crystal & space group & case & experiment & theory & result \\
\hline
TaWNiAl & #216 & - & - & EAM (force field) & mean atomic volume 16.0 Å³/atom \\
Ga₇AlSe₅S₃ & #156 & +2.25% (0001) biaxial strain & - & HSE06+D3 & mean atomic volume 24.7 Å³/atom \\
Zr₄AuC₂As & #187 & - & - & DFT-r2SCAN & mean density of states in a window of roughly ±0.2 eV centred on EF 0.455 states/eV per atom \\
LaYIr2Zn & Pmmn & at 1.5 GPa & - & DFT-r2SCAN & mean atomic volume 20.7 Å³/atom \\
B₂CSe & #122 & - & - & mBEEF & harmonic average of the effective mass of holes over crystal directions 0.338 m_e \\
W₄Ru₂CoCu & #38 & +1% [001] uniaxial strain & - & DFT-r2SCAN & mean density of states in a window of roughly ±0.2 eV centred on EF 0.643 states/eV per atom; σ (uniaxial, tension positive) 3.057 GPa \\
ZnHF & #31 & - & - & DFT-r2SCAN & theoretical energy gap 2.45 eV \\
C₁₄H₁₀N₄O₄ & #2 & -0.8% [100] uniaxial strain & unstrained C14H10N4O4 (P-1): volume = 10.53 Å³/atom (298 K, diffraction) & rVV10 & mean atomic volume 10.1 Å³/atom \\